formula  symmetry  case  experimental value  theory  volume [Å3/atom]
La2Ti2O7  C2/m  -  La2Ti2O7 (P21): volume = 12.65 Å³/atom (diffraction)  MACE-MPA-0+D3(BJ) (machine-learned potential)  17
KPtO₆I  P312, No. 149  -0.75% equibiaxial strain in (11-20)  -  MACE-MPA-0+D3(BJ) (machine-learned potential)  15